Calculated properties

* 2H-tungsten diselenide in P63/mmc: r²SCAN+D3(BJ) lowest optical-branch frequency at the BZ center (negative for an imaginary mode) 22.42 cm⁻¹
* orthorhombic PtIr in Pmma: r2SCAN E_f 0.20 eV atom⁻¹
* TaNi5 in Cmmm, -2.25% biaxial strain in the (001) plane: r2SCAN lowest optical-branch frequency at the BZ center (negative for an imaginary mode) 148.2 cm⁻¹
* rhombohedral HgMgNa2F6 in R3: PBEsol (remark: without LO-TO splitting) ω_max(Γ) 447 cm⁻¹
* trigonal Sn2ZrS3Se3 in P3m1: r²SCAN+D3(BJ) E_f -0.94 eV atom⁻¹
* rhombohedral SnPb3Se4 in R-3m: HSE06 atomic volume 28.8 Å³/atom
* LaAg2Zn2 in Fmmm: PBEsol a-axis length 6.037 Å, cell parameter along the b axis 6.044 Å, c 11.00 Å, density 8.031 g/cc, mean NN distance 2.690 Å, average distance d_avg from Zn to the 5 nearest atoms 2.589 Å
* BaPbMgO2Br2 in Cm: revM06 calculated minimum direct band gap 5.523 eV
* orthorhombic bismuth oxyselenide (Bi2O2Se) in Immm: r²SCAN+D4 E_f -0.93 eV atom⁻¹; vs measured: Bi2O2Se (I4/mmm): formation enthalpy = -437.7 kJ/mol (298 K, temperature dependence of measured decomposition pressure)
* Mg7Sn in Fm-3m: r2SCAN atomic volume 22.6 Å³/atom
* trigonal Cd7MgSSe7 in P3m1, -1.5% biaxial strain in the (0001) plane, other dimensions held: DD-PBE0 calculated minimum direct band gap 1.839 eV
* trigonal Ba3SSe2 in P-3m1, on the lattice of Pb3SSe2: PBEsol calculated energy band gap 1.34 eV
* tetragonal SnSrRb2S4 in I-42m: PBEsol (remark: doubtful) orientationally averaged effective hole mass (harmonic average) 0.832 m0
* tetragonal Al2GaZr in I4/mmm: SCAN calculated energy band gap 0.00 eV
* monoclinic Mg2Si2P3As in C2: PBEsol orientationally averaged effective hole mass (harmonic average) 0.311 m0, isotropic shear modulus μ (Hill approximation) 30.47 GPa, Hill Young's modulus EH 80.08 GPa, Hill-averaged Poisson ratio 0.314, aggregate compressional wave velocity VP 6.507 km/s
* Zn2PN3 in Cmc21, +2% uniaxial strain along [100], other dimensions held: LDA calculated minimum direct band gap 3.838 eV
* RuZn3 in Pmmm: PBEsol (remark: without LO-TO splitting) ω_max(Γ) 231 cm⁻¹
* Mg3PtZn3Ge2 in P-62m: PBEsol atomic volume 17.0 Å³/atom
* rhombohedral AlRuBiLaO6 in R3: BEEF-vdW net spin moment 0.10 μ_B/atom
* trigonal ordered AlAs0.5Sb0.5 in P3m1, -1% biaxial strain in the (0001) plane: r2SCAN calculated energy band gap 0.82 eV
* rhombohedral Sn2In2AuSb in R-3m: r²SCAN+SOC atomic volume 25.7 Å³/atom
* rhombohedral AlGaB3N5 in R3m: r2SCAN atomic volume 7.9 Å³/atom
* CaCuTeF in P4/nmm, +0.75% biaxial strain in the (001) plane: LAK E_strain 0.326 meV per atom, mean in-plane normal stress in the tension-positive convention 0.590 GPa
* InAl3N2As2 in P3m1, -0.5% biaxial strain in the (11-20) plane: HSE06 near-Fermi-level density of states (DOS, window half-width ≈ 0.2 eV) 0.047 states/eV per atom